Experiment gives AlCu (C2/m) a Young's modulus of 155 GPa. When eta2-AlCu is calculated with r2SCAN, the shear modulus of elasticity is 79 GPa and the elastic modulus is 196 GPa.
When tetragonal strontium nickel niobium oxide (Sr2NiNbO6) (I4/m, tetragonal) is calculated with r2SCAN, the shear modulus of elasticity is 67 GPa and the elastic modulus is 177 GPa.
We ran r2SCAN on ScZrN2 (R-3m) and found that its shear modulus of elasticity is 174 GPa and its elastic modulus is 419 GPa.
When tetragonal yttrium cobalt carbide (YCoC) (P4_2/mmc, tetragonal) is calculated with r2SCAN, the shear modulus of elasticity is 67 GPa and the elastic modulus is 173 GPa.
We ran PBEsol on orthorhombic Y5Al2Bi2 intermetallic (Cmce, orthorhombic) and found that its shear modulus of elasticity is 26 GPa and its elastic modulus is 68 GPa.
As measured, ZrSi2 (Cmcm) has a Young's modulus of 234.8 GPa (ceramic, 293 K, hot pressed, grain size 20-30 um). We ran r2SCAN on ZrSi2 (Cmcm) and found that its shear modulus of elasticity is 101 GPa and its elastic modulus is 241 GPa.
When zinc-blende GeSi (F-43m) is calculated with r2SCAN+rVV10, the shear modulus of elasticity is 64 GPa and the elastic modulus is 154 GPa.
We ran r2SCAN on trigonal mercury nickel selenide (HgNi2Se3) (P-3m1, trigonal) and found that its shear modulus of elasticity is 23 GPa and its elastic modulus is 61 GPa.
Experimentally, Cu3Sn (Cmcm) has a shear modulus of 46.7 GPa (by the pulse-echo method) and a Young's modulus of 123.2 GPa (by the pulse-echo method). We ran r2SCAN on Cu3Sn (Cmcm) and found that its shear modulus of elasticity is 48 GPa and its elastic modulus is 127 GPa.
We ran r2SCAN on Nb2GaC MAX phase (P63/mmc) and found that its shear modulus of elasticity is 112 GPa and its elastic modulus is 280 GPa.
As measured, NW (phase not stated) has a Young's modulus of 390 GPa (single crystal). When δ-NW is calculated with r2SCAN, the shear modulus of elasticity is 175 GPa and the elastic modulus is 459 GPa.
We ran r2SCAN on orthorhombic nickel tin arsenide (Ni4SnAs3) (Imm2, orthorhombic) and found that its shear modulus of elasticity is 56 GPa and its elastic modulus is 150 GPa.